Calculated properties

Ba3ZrTi2O9 [P4/mmm], +4.5% shear strain between [110] and [001] | TASK | calculated band gap 2.51 eV
tetragonal Mn2Al2PbSn [P4mm, No. 99] | PW91 | N(E) within ~0.2 eV of EF 0.611 states/eV per atom | electron spin polarization in an energy window around EF -61.66 % | highest spin moment of any atom 1.709 μB
trigonal ScGaAlN3 [P3m1, No. 156], [1-100], [11-20] shear strain component = +1.8% | DFT (PBE) | average nearest-neighbor distance 2.113 Å | min. Sc–1NN distance 2.200 Å | longest Sc bond length in the first coordination shell 2.213 Å
tetragonal HfTi2N3 [I4/mmm, No. 139], +2.25% (001) biaxial strain | PET-MAD-S 1.6 (machine-learned potential) | V/N 10.8 A^3/atom
hexagonal Zn5C2Te [P-62m, No. 189] | DFT (PBE) | modulus of rigidity (Hill average) 31.13 GPa | E_VRH 81.53 GPa | C11 102.3 GPa | C12 51.50 GPa | C13 28.58 GPa | C33 249.3 GPa
monoclinic ordered Sn0.25Ge0.5Si0.25 [Cm, No. 8], Cm-type order, 62% pairs of dissimilar atoms | revTPSS | calculated band gap 0.00 eV
rhombohedral Mo6Cu7 [R-3m, No. 166] | MACE-MPA-0 (machine-learned potential) | bulk elastic modulus 251 GPa
orthorhombic VCr2MoN4 [Pmm2, No. 25] | SevenNet-0 (machine-learned potential) | modulus of rigidity (Hill average) 85.22 GPa | E_VRH 236.2 GPa | Poisson's ratio from the Hill-averaged bulk and shear moduli 0.386 | longitudinal wave velocity of the polycrystalline aggregate 8.114 km/s | speed of sound (shear waves, polycrystal) 3.494 km/s | Debye temperature ΘD from the average sound velocity 562.4 K
orthorhombic InB7N8 [Cmm2, No. 35], pressurized to 2 GPa | rev-vdW-DF2 | V/N 9.3 A^3/atom
hexagonal Mo3Mn3Pt2 [P-6m2, No. 187], uniaxial strain ε = +2.4% along [1-100] | DFT (PBEsol) | a 5.525 Å | lattice constant c 4.197 Å | density 12.82 g/cm³ | average nearest-neighbor distance 2.561 Å | min. Mo–1NN distance 2.556 Å | longest Mo bond length in the first coordination shell 2.932 Å
orthorhombic ordered W0.25Mo0.75 [Cmmm, No. 65] | r2SCAN meta-GGA (remark: without LO-TO splitting) | maximum zone-center phonon frequency (no LO-TO splitting) 262 1/cm
trigonal PbVCSn [P3m1, No. 156] | PET-MAD-S 1.6 (machine-learned potential) (remark: doubtful: it includes the strain energy of another functional's geometry) | E_f 0.33 eV atom⁻¹
trigonal ordered AlSe0.75S0.25 [P3m1, No. 156] | PBE+D3(BJ) | electron effective mass 0.48 m_0
monoclinic Ni4AgCuSn2 [Pm, No. 6] | PET-OMat-S (machine-learned potential) | lowest optical phonon frequency at Γ (imaginary shown as negative) 56.62 1/cm
TeSeO6 [Pmma] | DFT (PBE) (remark: doubtful) | N(E) within ~0.4 eV of EF 0.491 states/eV per atom
rhombohedral ZnGeN2 [R-3m, No. 166] | r2SCAN meta-GGA | hole conductivity effective mass (directional harmonic mean) 0.624 m_0
cubic AlSb [F-43m, No. 216] | PBE+SOC | calculated band gap 1.00 eV; vs lab value: band gap = 1.58 eV (sphalerite, 300 K, indirect)
wurtzite MgTe [P63mc, No. 186], +1.2% (0001) biaxial strain | r2SCAN+D3(BJ) | strain energy 1.965 meV/atom | mean in-plane stress σ∥ (positive = tensile) 0.803 GPa
rhombohedral TiNbC2 [R-3m, No. 166] | r2SCAN+rVV10 | N(E) within ~0.2 eV of EF 0.296 states/eV per atom | Fermi-surface average of vF 6.590 10⁵ m/s
orthorhombic NiCu [Cmmm, No. 65] | DFT-LDA | Fermi-surface average of vF 3.181 10⁵ m/s
tetragonal ThIr2Si2 [P4/nmm, No. 129], -1.5% (001) biaxial strain | r2SCAN meta-GGA (remark: doubtful) | N(E) within ~0.2 eV of EF 0.476 states/eV per atom | strain energy 7.098 meV/atom
ZrSiC2 [P3m1] | PBE0@PBE | calculated band gap 2.53 eV
tetragonal Nd2NiO4 [I4/mmm, No. 139], -2% (110) biaxial strain | LAK (remark: doubtful: the cells may be in different spin or electronic states, so their differences needn't come from the stated change) | N(E) within ~0.2 eV of EF 0.534 states/eV per atom | electron spin polarization in an energy window around EF 97.65 %
4H-Au [P63/mmc] | DFT (PBE) | V/N 18.0 A^3/atom; vs lab value: Au (Fm-3m): volume = 16.96 Å³/atom (diffraction)